DFT results

a (001)-oriented Zr2N surface in P42/mnm, No. 136 (film 8.2 angstroms in thickness) was studied in vdW-DF-cx, where its electronic DOS in a window of about ±0.2 eV centered on the Fermi energy equals 0.955 states/eV per atom.
Within MS2, Ge substituting for As in GaAlPAs in P3m1 (1 in 9) is found to have a theoretical maximum gap around the Fermi energy of 1.347 eV and a theoretical E_gap (HOMO-LUMO) of 0.000 eV.
Within MACE-MPA-0 (machine-learned potential), a (11-20)-oriented ordered Hf0.5Zr0.5Se2 surface in R-3m, No. 166 (film 5.0 angstroms in thickness) is found to have a surface formation energy of -0.03 J/m2.
a (100)-oriented ordered Hf0.6Zr0.4N surface in C2/m, No. 12 (film 4.7 angstroms in thickness) was studied in GGA-PBE, where its mean NN distance equals 2.075 angstrom, its extent of the slab's atomic coordinates along the surface normal equals 3.408 angstrom and its closest atom–atom distance equals 2.027 angstrom.
Li3PSe3S in Cm, No. 8 was studied in LDA, where its calculated density equals 3.237 g/cm3, its mean NN distance equals 2.231 angstrom, its cell parameter a equals 8.099 angstrom, its b-axis length equals 8.143 angstrom, its unit-cell parameter c equals 6.382 angstrom and its conventional unit cell angle β equals 128.6 degrees.
Within RPBE+D3, a (11-20)-oriented GaInNSb surface in P3m1, No. 156 (film 3.9 angstroms in thickness) (remark: doubtful: it includes the strain energy of another functional's geometry) is found to have a surface formation energy of 0.29 J/m2.
Within r²SCAN+rVV10, a sheet of Nb2STeSe2 is found to have an electronic DOS in a window of about ±0.4 eV centered on the Fermi energy of 0.610 states/eV per atom.
Within r²SCAN, GaSb in I-4m2 is found to have a volume per atom of 23.4 Å³ per atom.
W2MoSi6 in C222 was studied in GGA-PBE (remark: doubtful), where its Hill shear modulus equals 149.2 GPa, its E_Hill equals 363.8 GPa, its ν_H equals 0.219, its polycrystalline P-wave velocity equals 6.954 km/s, its S-wave velocity of the polycrystalline material equals 4.169 km/s and its θ_D from elastic constants equals 575.4 K.
ordered In0.5Al1.5BN3 in P1, No. 1 was studied in GGA-PBE, where its calculated density equals 4.069 g/cm3, its mean NN distance equals 1.687 angstrom, its cell parameter a equals 3.216 angstrom, its b-axis length equals 4.737 angstrom, its unit-cell parameter c equals 8.176 angstrom and its average nearest-neighbor distance around B (CN = 4) equals 1.777 angstrom.
a (010)-oriented TlSbSn2O6 surface in Amm2, No. 38 (film 5.8 angstroms in thickness) was studied in optB88-vdW (remark: doubtful: it includes the strain energy of another functional's geometry), where its surface formation energy equals 0.72 J/m2.
Within GFN1-xTB (tight binding), a sheet of ZrPt2Se2S4 is found to have a theoretical VBM–CBM gap of 0.95 eV.
Within LDA, a (100)-oriented MnBaGe surface in P4/nmm, No. 129 (film 9.9 angstroms in thickness) (remark: doubtful: this method may have relaxed the cell to another structure than the given one) is found to have a total magnetic moment per atom of 0.32 μ_B/atom.
ordered Sn0.5Ge0.5 in Cm, No. 8 was studied in r²SCAN, where its electronic DOS in a window of about ±0.4 eV centered on the Fermi energy equals 0.127 states/eV per atom.
Within HSE06@PBE, a sheet of CdTeMoO6 in P-421m (1 layer) is found to have a conduction band minimum below the vacuum level of 4.22 eV.
Within GGA-PBEsol, the (110) surface of HfTiSi4 in F222 (4.2 Å film) is found to have a surface formation energy of 2.13 J/m2.
Measurements on NbN (phase not stated) find a work function of 3.92 eV. a (11-20)-oriented WC-type niobium(III) nitride surface (film 10.3 angstroms in thickness) was studied in LDA, where its vacuum work function equals 4.33 eV.
An atomically thin sheet of GeBi2Te4 in R-3m, No. 166 (N = 2 layers) was studied in LDA, where its conduction band minimum below the vacuum level equals 4.36 eV.
A (100) surface slab of nickel monosilicide (about 8 Å thick, with aluminum in place of the outermost silicon) was studied in GGA-PBE, where its vacuum work function equals 4.22 eV.
Experimentally, MgO (Fm-3m) has a shear modulus of 130.8 GPa, a Young's modulus of 310 GPa (at room temperature, on a single crystal), a C11 of 297.08 GPa (single crystal, 298 K), a C12 of 91 GPa (rock-salt) and a C44 of 148 GPa (single crystal, 298 K, adiabatic). magnesium monoxide was studied in GGA-PBE, where its Hill shear modulus equals 120.0 GPa, its E_Hill equals 285.2 GPa, its elastic stiffness c11 equals 275.3 GPa, its elastic stiffness c12 equals 91.17 GPa, its elastic stiffness c44 equals 143.3 GPa and its maximum zone-centre phonon frequency ω_max of the modelled cell equals 533.2 1/cm.
a (11-20)-oriented Tl3Br2I surface in P-6m2, No. 187 (film 6.8 angstroms in thickness) was studied in r²SCAN, where its conduction band minimum below the vacuum level equals 2.88 eV.
Within HSE06@PBE, the (11-20) surface of MgZnTe2 in R3m (6.6 Å film) is found to have a conduction band minimum below the vacuum level of 3.34 eV.
Within SevenNet-l3i5 (machine-learned potential), Ba3SrMn4O12 in P-3m1 (remark: not the ground state) is found to have a Hill shear modulus of 58.35 GPa, an E_Hill of 147.5 GPa, a maximum zone-centre phonon frequency ω_max of the modelled cell of 593.6 1/cm, a ν_H of 0.264, a polycrystalline P-wave velocity of 5.636 km/s and a S-wave velocity of the polycrystalline material of 3.192 km/s.
When Cu5Lu (F-43m) is measured, a = 6.97 Å (powder). Within r²SCAN, AuBe5-type Cu5Lu is found to have a cell parameter a of 6.905 angstrom.